DFT results

r2SCAN gives barium chromium oxide (BaCr2O5) (space group #59) (+3% uniaxial strain parallel to [001]) a volume of 14.3 Å³ per atom.

PET-MAD-S 1.6+D3(BJ) (machine-learned potential) gives C10H8I2N2Pt (space group #15) (under an applied pressure of 6 GPa) a volume of 10.2 Å³ per atom. In the lab, C10H8I2N2Pt (C2/c) at ambient pressure shows a volume of 13.24 Å³/atom (295 K, diffraction).

vdW-DF3-opt2 gives C5H5Br2N (space group #29) (under an applied pressure of 6 GPa) a volume of 10.3 Å³ per atom. In the lab, C5H5Br2N (Pca21) at ambient pressure shows a volume of 13.59 Å³/atom (293 K, diffraction).

optPBE-vdW predicts that ordered Sn0.6Si0.4 (space group #166) (under an applied pressure of 1 GPa) has a volume of 29.3 Å³ per atom.

PBEsol gives Cd2Ge3O8 (space group #12) (-2.4% uniaxial strain parallel to [100]) a volume of 11.3 Å³ per atom.

r2SCAN predicts that ZrCuAl intermetallic (space group #74) (-1.5% uniaxial strain parallel to [010]) has a volume of 16.0 Å³ per atom.

PBEsol gives ScInPbCl6 (space group P312) (+1.5% uniaxial strain along [0001]) a volume of 30.9 Å³ per atom.

SevenNet-0 (machine-learned potential) gives BeCdSe3TeZn2 (space group #6) a volume of 24.7 Å³ per atom.

r2SCAN+SOC predicts that NbMoCu2Al4 intermetallic (space group #5) has a volume of 14.6 Å³ per atom.

r2SCAN gives KCdCO3F (space group P-6m2) (at 3 GPa) a volume of 13.5 Å³ per atom. As measured, KCdCO3F (P-6m2) at ambient pressure has a volume of 14.44 Å³/atom (293 K, diffraction).

HSE06 predicts that FeSn5 intermetallic (space group #140) has a volume of 24.6 Å³ per atom.

SevenNet-l3i5+D3(BJ) (machine-learned potential) predicts that ordered MgSe0.5S0.5 (space group #26) has a volume of 24.0 Å³ per atom.